Computed values

GGA-PBEsol run on rock-salt zirconium nitride, under uniaxial strain of -2.4% in the [001] direction, other dimensions fixed finished: calculated bandgap energy = 0.00 eV; vs experimental value: unstrained ZrN (NaCl type, Fm-3m): band gap = 0 eV (a metal, no gap)
GGA-PBE run on Cu₂InScO₄ [P312] finished: volume = 13.6 Å³/atom
GGA-PBEsol run on La₃TiSc₂O₉ [Cmmm] finished: volume = 12.8 Å³/atom
rigid-ion Morse (force field) run on Ti₃SiO₈ [P2/m], -1.2% biaxial strain parallel to (001) finished: E_strain = 4.040 meV atom⁻¹, average in-plane stress (tensile positive) = -5.492 GPa
PET-MAD-S 1.6+D3(BJ) (machine-learned potential) run on TiSi4C5 [R3m], +2% biaxial strain in the (0001) plane finished: volume = 11.1 Å³/atom
PBEsol+D3(BJ) run on SrAl2Se4 [Cccm], on the lattice of SrGa2Se4 finished: me* = 0.21 m_e
LDA run on AuCu3-type LuGa₃ finished: electronic density of states near the Fermi level (within about 0.2 eV) = 0.374 states/eV per atom, average vF = 7.769 10⁵ m/s
PBE+U run on Cu5CrF8 [R-3m] finished: maximum local spin moment = 2.980 μ_B
PET-OMat-S (machine-learned potential) run on Na₅AgTe₃ [P-62m] finished: volume = 33.8 Å³/atom
GGA-PBE run on orthorhombic lanthanum tantalate, -3.6% biaxial strain parallel to (001) finished: E_strain = 23.65 meV atom⁻¹, average in-plane stress (tensile positive) = -6.753 GPa
GGA-PBEsol run on ZrTiGe2 [Pmmn], at 9 GPa finished: longest Ge bond length in the first coordination shell = 2.833 Å, (V − V0)/V0 = -6.287 %
GLLB-SC run on HgBe₃S₄ [P3m1] finished: me* = 0.42 m_e
GGA-PBEsol run on FePtNi₆ [P4/mmm], +2% [100] uniaxial strain finished: volume = 11.2 Å³/atom
PET-OMat-S (machine-learned potential) run on DyCeFe₂Si₂ [P4mm], -1% biaxial strain parallel to (001) finished: E_strain = 2.301 meV atom⁻¹, average in-plane stress (tensile positive) = -2.062 GPa
GGA-PBE run on CuScSn₂O₆ [R3] finished: volume = 12.5 Å³/atom
PBE+D3(BJ) run on lithium aluminum selenide [R3m] finished: me* = 0.18 m_e
PBE+D3(BJ) run on In₃GaSe₄ [P3m1] finished: calculated bandgap energy = 0.26 eV
r²SCAN run on gallium selenide, nanosheet, ε_biax = +2.25% in plane (remark: without LO-TO splitting) finished: maximum zone-center phonon frequency (no LO-TO splitting) = 300 cm^-1
GGA-PBE run on CrHfC₂ [R-3m] (remark: doubtful) finished: ΔEf = -0.35 eV atom⁻¹
GGA-PBE run on Ga₂AlSbAs₂ [I-4m2] finished: hole effective mass (harmonic mean over directions) = 0.081 m_e
GGA-PBEsol run on Fe₂BiAsO₆ [R3] finished: cell parameter a = 5.405 Å, c lattice constant = 13.86 Å, density = 6.982 g cm⁻³, mean distance to the closest neighbouring atom = 1.917 Å, min. Bi–1NN distance = 2.296 Å, longest Bi bond length in the first coordination shell = 2.540 Å
LDA run on Hg₈S₇Se [P3m1] finished: density = 7.889 g cm⁻³, mean distance to the closest neighbouring atom = 2.527 Å, cell parameter a = 4.139 Å, c lattice constant = 27.07 Å, average distance from the Hg site to its 4 nearest neighbors = 2.536 Å
PBE+D3(BJ) run on Ga₄TeSeS₂ [P3m1], (0001)-plane biaxial strain: +1.6%, cell clamped out of plane (remark: doubtful: the gap is so narrow that the bands may be inverted) finished: me* = 0.13 m_e
PET-MAD-S 1.6 (machine-learned potential) run on La₂Ag₄MgTl [P4/mmm] finished: C44 = 6.51 GPa, Poisson's ratio νH in the Hill approximation = 0.445, polycrystalline P-wave velocity = 2.824 km/s, transverse sound velocity vt of the polycrystalline aggregate = 0.890 km/s, ΘD (elastic) = 104.9 K
GGA-PBE run on cubic BaTiO3 [Pm-3m] finished: minimum optical phonon frequency ω_min at the Γ point (imaginary modes negative) = -249.3 cm^-1
PBE+D3(BJ) run on ZrPtP₂Br₂ [Pm] finished: volume = 21.8 Å³/atom
PET-OMat-S (machine-learned potential) run on PtInAl [F-43m] finished: volume = 20.1 Å³/atom
r²SCAN run on La₂ScTiO₆ [P4/mmm], external pressure of 4.5 GPa finished: electronic density of states near the Fermi level (within about 0.2 eV) = 0.357 states/eV per atom, spin polarisation of the electronic states near the Fermi level = 57.64 %
rev-vdW-DF2 run on lead(II) oxide [Pmn2₁], +1.5% biaxial strain parallel to (010) finished: volume = 19.5 Å³/atom; vs experimental value: unstrained PbO (P4/nmm): volume = 19.83 Å³/atom (295 K, diffraction)
GGA-PBE run on Na₂MnSnTe₄ [Cm] finished: cell parameter a = 15.62 Å, length of lattice vector b = 4.205 Å, c lattice constant = 7.287 Å, density = 5.111 g cm⁻³, mean distance to the closest neighbouring atom = 2.948 Å, lattice angle β of the conventional cell = 97.82 deg
r2SCAN+D3(BJ) run on antimony(III) oxide [Fd-3m], (001)-plane biaxial strain: +1%, cell clamped out of plane finished: mean distance to the closest neighbouring atom = 1.987 Å, min. Sb–1NN distance = 1.986 Å, longest Sb bond length in the first coordination shell = 1.988 Å
GGA-PBE run on LiYSeTe [P3m1] finished: density = 4.799 g cm⁻³, mean distance to the closest neighbouring atom = 2.902 Å, cell parameter a = 4.160 Å, c lattice constant = 6.982 Å, average distance from the Y site to its 7 nearest neighbors = 3.040 Å